MgMnO3 ilmenite / DFT-r2SCAN (remark: not the ground state) / maximum local spin moment: 2.654 Bohr magnetons; vs lab value: ordered moment 2.527 μB (for Mn, 3 K, powder neutron diffraction)